DFT results

| Formula | Space group | Method | Calculated E_gap [eV] | measured |
|---|---|---|---|---|
| cubic Bi12SnO20 | I23 | vdW-DF3-opt1 | 2.38 | band gap 2.86 eV (powder, 295 K, diffuse reflectance) |